Computed values

Nb2AsP [Cm] / r2SCAN / lattice parameter a 12.10 Å / b 3.389 Å / c 6.810 Å
Sc2CuSe [Cmcm, orthorhombic] / PET-OMAD-S (machine-learned potential) / arithmetic mean of the Voigt and Reuss shear moduli 39.49 GPa / aggregate Young's modulus Y (VRH) 102.9 GPa / ν_VRH 0.303 / speed of sound (longitudinal, polycrystalline) 5.178 km/s / polycrystalline transverse sound velocity 2.752 km/s / Debye temperature from elastic constants 346.1 K
SrMg2Ag2Sn2 [R-3m, rhombohedral] / MACE-MPA-0 (machine-learned potential) / arithmetic mean of the Voigt and Reuss shear moduli 17.71 GPa / aggregate Young's modulus Y (VRH) 45.95 GPa / C11 77.45 GPa / C12 27.83 GPa / C13 17.79 GPa / C33 62.62 GPa
BaSrTe2 [R3m, rhombohedral], substitutional antimony on the tellurium site (site 2 of 2), 1 out of 14 / PBEsol / total magnetic moment per cell 0.999 μB
Y2ScZn [P4mm, tetragonal], substitutional calcium on the yttrium site (next to 1 Sc, 8 Y and 4 Zn), 1 out of 16 / HSE06 / substitution energy E_sub 0.45 eV
Sc4FeCo3 [I4/mmm, tetragonal] / PBEsol / C33 245.7 GPa / C44 56.26 GPa / ν_VRH 0.287 / speed of sound (longitudinal, polycrystalline) 6.095 km/s / polycrystalline transverse sound velocity 3.331 km/s / Debye temperature from elastic constants 454.1 K
willemite-II Si3N4 [I-43d], C substituting for N, 1 in 16 / mBJ (remark: doubtful) / calculated widest band gap in the vicinity of the Fermi level 2.523 eV; vs experiment: undoped Si3N4 (amorphous): band gap = 5.0 eV (approximate value)
Ba2In7Al [C222, orthorhombic], substitutional mercury on the indium site (site 1 of 5), 1 out of 21 / SevenNet-0 (machine-learned potential) / substitution energy E_sub 0.04 eV
SrZn4Si3 [P4/mmm, tetragonal], neutral silicon-on-zinc antisite, 32-atom host supercell / HSE06 / density of states within about 0.4 eV of the Fermi energy 0.155 states/eV per atom
hexagonal GST-147, substitutional rhodium on the antimony site (site 1 of 2), 1 out of 12 / r2SCAN+rVV10 (remark: doubtful) / substitution energy E_sub -0.11 eV
Sc2Ni3Si (10-10) [P6_3/mmc, hexagonal], 4.3 Å thick / r2SCAN / mean nearest-neighbor separation 2.479 Å / slab thickness d between the centres of the outermost atoms 3.102 Å / minimum interatomic distance 2.352 Å
W5Mo5Ge6 [P1], neutral W-on-Mo antisite (6-fold site), 32-atom cell / r2SCAN+SOC / density of states within about 0.4 eV of the Fermi energy 0.604 states/eV per atom
TiSiC2 [P-4m2, tetragonal] / AM05 / arithmetic mean of the Voigt and Reuss shear moduli 56.28 GPa / aggregate Young's modulus Y (VRH) 153.6 GPa / C11 358.5 GPa / C12 67.48 GPa
Cu2As2ClF9 [P1, triclinic], distant dopant pair / r2SCAN+D3(BJ) (remark: not the ground state) / total magnetic moment per cell 4 μB / highest spin moment of any atom 0.787 μB / defect–defect interaction energy (negative if attractive) -0.105 eV
gamma-pentaniobium trisilicide, substitutional germanium on the silicon site, 1 out of 12 / HSE06 / substitution energy E_sub 0.25 eV
orthorhombic lead(II) oxide / DSH / calculated band gap Eg 3.54 eV; vs experiment: band gap = 2.7 eV (at an unstated temperature)
Cu2PS4 [I-42m, tetragonal], substitutional selenium on the phosphorus site, 1 out of 8 / LDA (remark: doubtful: it includes the strain energy of another functional's geometry) / substitution energy E_sub 2.33 eV
MnCo2Bi3S6 [C2/m, monoclinic] / r2SCAN (remark: doubtful) / ΔEf -0.48 eV atom⁻¹
La2Co3NiSi4 [C222], Al substituting for Co (site 1 of 3), 1 in 9 / r2SCAN / lattice parameter a 5.754 Å / b 5.766 Å / c 9.912 Å / mean dopant–neighbour distance over the 4 closest atoms 2.465 Å / volumetric strain based on volume per atom 1.133 %
Ga10Al6PSe13S2 [P3m1], far pair / r2SCAN+D3(BJ) (remark: doubtful: the run may have ended in a false, metastable or unconverged electronic or spin state) / total magnetic moment per cell 0.444 μB / highest spin moment of any atom 0.086 μB
SrRh2B2N [I4/mmm, tetragonal] / v2-sregTM / density of states within about 0.4 eV of the Fermi energy 0.281 states/eV per atom
AgZn2GaO4 [I-42m, tetragonal], neutral silver vacancy, 32-site supercell, all Δμ = 0 relative to the elemental phases / r2SCAN / defect formation enthalpy ΔHf 1.16 eV
Nb2W2S7Te [Cm, monoclinic], substitutional tantalum on the niobium site (6-fold site), 1 out of 8 / r2SCAN+D3(BJ) / lattice parameter a 25.98 Å / b 3.242 Å / c 5.723 Å / mean dopant–neighbour distance over the 6 closest atoms 2.450 Å / volumetric strain based on volume per atom 0.103 %
LiCNS [Pnma, orthorhombic], neutral carbon-on-sulfur antisite, 32-site supercell, all Δμ = 0 relative to the elemental phases / PBEsol / defect formation enthalpy ΔHf 4.72 eV
SrLaIr [P3m1], neutral La interstitial, 27-atom cell, from the pure elements / vdW-DF-cx (remark: doubtful: it includes the strain energy of another functional's geometry) / defect formation enthalpy ΔHf 0.21 eV
WMo4Si3 [I4/mcm] / HSE06 (remark: doubtful: it includes the strain energy of another functional's geometry) / ΔEf -0.36 eV atom⁻¹
Hf2Pt2InSb [I-42d], (110) surface, 6.7 Å film / PBEsol / surface energy 1.88 J/m2
Y3IrAu2In3 [P-62m], (10-10) surface, 19.8 Å film / v2-sregTM / work function 3.54 eV
Rb3O4F (100) [I4/mmm, tetragonal], 6.1 Å thick / HSEsol (remark: doubtful: it includes the strain energy of another functional's geometry) / surface energy 0.23 J/m2
La4Zr3O12 [R-3, rhombohedral], neutral oxygen vacancy (3-fold site), 38-site supercell, all Δμ = 0 relative to the elemental phases / PBEsol / defect formation enthalpy ΔHf 6.27 eV
InAu2Sb (100) [Pmmn, orthorhombic], 6.5 Å thick / PBEsol / mean nearest-neighbor separation 2.759 Å / slab thickness d between the centres of the outermost atoms 4.605 Å / minimum interatomic distance 2.718 Å
LaPd8In2 (010) [P-1, triclinic], 12.3 Å thick / N12 (remark: doubtful: it includes the strain energy of another functional's geometry) / surface energy 1.33 J/m2